Within the learned potential PET-MAD, at its own relaxed structure and not DFT's, MoH2 (Fm-3m) is found to have a volume V after geometry optimisation with a machine-learned force field of 7.06 Å³/atom, a ML-potential energy of formation for structures optimised with the same potential of 0.094 eV/atom and a ML-potential decomposition energy (negative if stable, all structures relaxed with the same potential) of 94 meV per atom.
Sr2BiTaO6 (P2_1/c, No. 14) was studied in r2SCAN, where its calculated minimum direct band gap equals 2.90 eV.
Within r2SCAN, Ti2ZnB2 (I4_1/amd, No. 141) is found to have a calculated density of 5.47 g cm⁻³, a formation energy ΔE_cp relative to the most competing phases of 28 meV per atom, an E_coh of 5.40 eV/atom and an electronic DOS g(E_F) of 0.21 per eV per atom.
Within PBEsol, TiHg4 (Im-3m) is found to have a largest atomic magnetic moment of 1.28 Bohr magnetons, a magnetization of 0.18 T, an absolute spin polarisation at the Fermi level of 54 % and a ferromagnetic stabilization energy relative to the lowest competing magnetic order of 82 meV per magnetic atom.
Na2Pt2B (P4/mbm, No. 127) was studied in PBEsol, where its atomic volume equals 15.9 Å³/atom.
LaZn11 (I41/amd) was studied in r2SCAN, where its formation energy per atom equals -0.27 eV/atom. Experimentally, it has a formation enthalpy of -257 kJ/mol, or -0.222 eV per atom (give or take 0.024, at 298 K, by solution calorimetry in tin).
Within r2SCAN, LuMo6Se8 Chevrel phase is found to have a magnetic moment of 0.00 μ_B/atom.
Within r²SCAN, from the optical spectrum, rock salt zirconium monosulfide is found to have a Drude plasma energy ħω_p of 9.05 eV.
Within r²SCAN+rVV10, Rb4Au3H (Im-3m, No. 229) is found to have an atomic volume of 31.5 Å³/atom.
RbKTa2O6 (Cm, No. 8) was studied in PBE0, where its formation energy per atom equals -2.71 eV/atom.
Within r²SCAN with spin-orbit coupling, beta-Cu2HgI4 (I-42m) is found to have a valence-band-edge valley splitting calculated with r²SCAN of 0.000 meV.
CaCdAsH (P3m1, No. 156) was studied in r2SCAN, where its calculated density equals 4.69 g cm⁻³ and its E_coh equals 2.74 eV/atom.